Computed values

r2SCAN gives cubic LiBaSrPt in F-43m a volume per atom of 29.1 Å³ per atom. r2SCAN predicts that ZnSO4 in I-4 has a volume per atom of 14.9 Å³ per atom. Measurements on ZnSO4 (Pnma) find a volume of 11.48 Å³/atom (diffraction). r2SCAN predicts that triclinic NaLi3SiO4 in P1 has a volume per atom of 10.1 Å³ per atom. As measured, NaLi3SiO4 (I41/a) has a volume of 10.20 Å³/atom (293 K, diffraction). r²SCAN+U predicts that Sr2NiO4 in I4/mmm has a volume per atom of 12.9 Å³ per atom. r²SCAN+rVV10 predicts that monoclinic TlBiO2 in P2_1/m has a volume per atom of 20.0 Å³ per atom. r2SCAN predicts that AcAl3C3 in Pm-3n has a volume per atom of 13.7 Å³ per atom. PBE gives tetragonal BaBe2Ge2 in I4/mmm a volume per atom of 18.8 Å³ per atom. r²SCAN+rVV10 gives Ac2RuIn in Pmmn a volume per atom of 30.6 Å³ per atom. r²SCAN+rVV10 gives CuThNSe in R-3m a volume per atom of 18.3 Å³ per atom. r2SCAN predicts that rhombohedral FeBe3Al2 in R-3m has a volume per atom of 10.3 Å³ per atom. r2SCAN predicts that orthorhombic YNiIr2B2 in Cmmm has a volume per atom of 12.6 Å³ per atom. r2SCAN gives famatinite Cu3SbS4 a volume per atom of 19.4 Å³ per atom. Measurements on it find a volume of 19.49 Å³/atom (diffraction).